compound & symmetry & system & functional & result & expt. \\
\hline
Nd2Tb4O8(O2) & C2/m & - & r²SCAN & ρ 7.99 g cm⁻³; decomposition energy ΔEd (compound minus competing phases) 41 meV per atom & - \\
V2Mn3Al & P-3m1 & spin polarisation off & r²SCAN & ρ 6.95 g cm⁻³; E_coh 3.89 eV/atom; DOS at EF 1.046 per eV per atom & - \\
In5Si2 & P4/mmm & - & r²SCAN & magnetization M 0.0 μ_B/atom & - \\
NbCrPt5 & Cm & - & r²SCAN & magnetization M 0.0 μ_B/atom & - \\
SrHfPtAu2 & P21/m & - & r²SCAN & ρ 12.88 g cm⁻³; decomposition energy ΔEd (compound minus competing phases) 53 meV per atom; E_coh 5.05 eV/atom; DOS at EF 0.38 per eV per atom & - \\
Nb3MoO8 & Cm & - & r²SCAN+U & volume 14 Å³/atom & - \\
InRuO4 & P2/c & - & r²SCAN & ρ 6.65 g cm⁻³; E_coh 4.72 eV/atom & - \\
SmMoMnGe2(103) surface & P4/nmm & - & r²SCAN & surface energy 1.1 J/m2 & - \\
MgRu & P41 & - & r²SCAN & E_f -0.1 eV/atom & - \\
CrVO4 & Cc & - & r²SCANh & volume 10 Å³/atom & CrVO4 (Cmcm): volume = 11.38 Å³/atom (diffraction) \\
Fe2AlGe & I4/mmm & - & r²SCAN & energy lowering from the most stable collinear to a spiral spin structure 0.0 meV per magnetic atom; turn angle per unit length of the magnetic spiral 0 ° per nm; departure from collinearity between the closest mutually rotated neighbouring moments in the spiral 0.00 °; relative reduction in the energy cost of a spin twist due to competing magnetic couplings 65 % & - \\
CuCoInO4 & P21/c & - & r²SCAN+U & ρ 6.22 g cm⁻³; decomposition energy ΔEd (compound minus competing phases) 74 meV per atom & - \\